Computed values

When the (10-11) surface of rhombohedral Ag2Cu3 [#166] (4.7 Å thin film) is calculated with DFT-HSE06, the E_vac − E_F is 4.24 eV.

We ran MGGAC on the (10-10) surface of rhombohedral NaClF2 [#166] (8.6 Å thin film) and found that its VBM depth below vacuum is 7.55 eV.

When orthorhombic MgZnCdSe2Te [#36] is calculated with HSE06@PBE, the calculated VBM–CBM gap is 1.91 eV.

We ran DFT-HSE06 on Mg2Rh3In [Cmmm] (remark: doubtful: it includes the strain energy of another functional's geometry) and found that its formation energy from the elements is -0.70 eV/atom.

We ran DFT-HSE06 on the (100) surface of Li2SrGeS4 [I-42m] (9.8 Å film) and found that its calculated minimum direct band gap is 3.550 eV. Experiment gives bulk Li2SrGeS4 (I-42m) a band gap of 3.75 eV (powder, optical absorption edge).

We ran HSEsol on the (110) surface of tetragonal MgNi2Al [#123] (6.1 Å thin film) and found that its mean density of states in a window of roughly ±0.2 eV centred on E_F is 0.432 states/eV per atom.

When the (110) surface of cubic TiNb2Mo [#225] (11.3 Å thin film) is calculated with optB88-vdW, the E_vac − E_F is 4.64 eV.

We ran WC on Hf4Mn [I4/m] and found that its mean density of states in a window of roughly ±0.4 eV centred on E_F is 1.050 states/eV per atom.

When tetragonal Co4PdPt4Ni4 [#87] is calculated with PET-OMat-S (machine-learned potential), the volume per atom is 12.8 Å³ per atom.

We ran DFT-PBEsol on tetragonal W2RuNi [#139] and found that its minimum optical phonon frequency ω_min at the Γ point (imaginary modes negative) is 134.8 cm⁻¹.

We ran DFT-r2SCAN on a neutral O vacancy (V_O) (site 3 of 4) in alpha-potassium lutetium tungstate (vs. pure elements, 48 atoms/cell) and found that its E_form is 5.69 eV.

We ran DFT-PBEsol on a neutral Pd vacancy (next to 3 Lu and 6 Sn) in LuPdSn [P31m] (27-atom cell, from the pure elements) and found that its E_form is 1.94 eV.

We ran DFT-PBEsol on the (001) surface of ScNbB3 [Cmcm] (10.9 Å film) and found that its E_vac − E_F is 3.83 eV.

When a La substitutional on Zr (La_Zr) in orthorhombic K2Ag2ZrTe4 [#21] (1 of 4 replaced) is calculated with DFT-HSE06, the calculated max. energy gap near E_F is 1.957 eV and the calculated HOMO-LUMO gap is 0.000 eV.

We ran DFT-r2SCAN on a neutral Sn antisite on the Te site (Sn_Te) (next to 1 Ca, 3 Pb and 2 Sn) in monoclinic CaPb2SnTe4 [#10] (calculated in a cell of 32 atoms) (remark: doubtful: the moment doesn't fit the electron count, so bands are partly filled on this k-mesh) and found that its total spin moment m_s of the cell is 1.337 Bohr magnetons and its largest on-site spin moment is 0.273 Bohr magnetons.

When a neutral Cu vacancy (V_Cu) in antiperovskite Co3CuN (calculated in a cell of 35 atoms) is calculated with DFT-r2SCAN, the mean density of states in a window of roughly ±0.4 eV centred on E_F is 0.488 states/eV per atom, the spin polarisation in the vicinity of the Fermi level is -63.87 %, the total spin moment m_s of the cell is 35.49 Bohr magnetons and the largest on-site spin moment is 1.693 Bohr magnetons.

When an I substitutional on Te (I_Te) in cubic Na3TeF [#221] (1 of 8 replaced) is calculated with DFT-PBEsol (remark: doubtful), the energy of substitution is 0.87 eV.

When neutral H in an interstitial position (H_i) in monoclinic Ba2HgAsBi [#9] (calculated in a cell of 30 atoms) is calculated with r2SCAN+rVV10, the calculated HOMO-LUMO gap is 0.000 eV.

We ran BEEF-vdW on a neutral As vacancy (V_As) (site 2 of 6) in monoclinic In8PAs6Sb [#8] (calculated in a cell of 32 atoms) and found that its calculated HOMO-LUMO gap is 0.000 eV.

We ran MS-B86bl on a P substitutional on vanadium (P_V) in palmierite-type strontium orthovanadate (1 of 8 replaced) (remark: doubtful: it includes the strain energy of another functional's geometry) and found that its energy of substitution is -0.35 eV.

We ran HISS on the (100) surface of monoclinic KEuPdO3 [#12] (18.9 Å thin film) and found that its largest on-site spin moment is 5.971 Bohr magnetons.

When an Al substitutional on Co (Al_Co) in tetragonal MgLa2Co2 [#127] (1 of 12 replaced) is calculated with optB88-vdW, the mean density of states in a window of roughly ±0.4 eV centred on E_F is 1.229 states/eV per atom, the spin polarisation in the vicinity of the Fermi level is -33.04 %, the total spin moment m_s of the cell is 5.417 Bohr magnetons and the largest on-site spin moment is 0.857 Bohr magnetons.

When rhombohedral SrNi4O8 [#166] is calculated with DFT-r2SCAN, the mean density of states in a window of roughly ±0.4 eV centred on E_F is 0.489 states/eV per atom, the spin polarisation in the vicinity of the Fermi level is 43.85 % and the largest on-site spin moment is 1.449 Bohr magnetons.

We ran SG4 on the (100) surface of tetragonal Y4SiSe3 [#139] (11.4 Å thin film) (remark: doubtful) and found that its E_vac − E_F is 2.83 eV.

We ran DFT-HSE06 on monoclinic Pd2Au2AgCu2 [#12] (remark: doubtful: it includes the strain energy of another functional's geometry) and found that its formation energy from the elements is -0.15 eV/atom.

We ran HISS on a neutral Ca vacancy (V_Ca) in tetragonal Sr2CaAg2 [#127] (calculated in a cell of 30 atoms) and found that its mean density of states in a window of roughly ±0.4 eV centred on E_F is 0.559 states/eV per atom.

When Nb substituting for Ti in HfTi2Pt4Sb4 [I-42m] (1 in 8) is calculated with DFT-r2SCAN, the lattice parameter a is 6.273 Å, the unit-cell parameter c is 12.29 Å, the ⟨d⟩ from the doped site to its 4 NNs is 2.666 Å and the ΔV/V (per-atom volumes) is 0.347 %.

When monoclinic Mo2Re2S5Te3 [#6] is calculated with DFT-HSE06, the mean density of states in a window of roughly ±0.4 eV centred on E_F is 0.318 states/eV per atom.

When a Ge substitutional on P (Ge_P) (site 4 of 5) in trigonal In5GaP5As [#156] (1 of 20 replaced) is calculated with DFT-HSE06 (remark: doubtful: it includes the strain energy of another functional's geometry), the energy of substitution is 1.72 eV.

When the (001) surface of NaReO4 [I41/a] (11.5 Å film) is calculated with DFT-r2SCAN, the EA is 4.60 eV.

When a neutral Se vacancy (V_Se) (site 8 of 8) in monoclinic Ta3WSe8 [#8] (calculated in a cell of 36 atoms) is calculated with DFT-r2SCAN, the mean density of states in a window of roughly ±0.4 eV centred on E_F is 0.318 states/eV per atom.

When rock-salt InAs [Fm-3m] is calculated with optPBE-vdW (remark: doubtful), the mean density of states in a window of roughly ±0.4 eV centred on E_F is 0.597 states/eV per atom.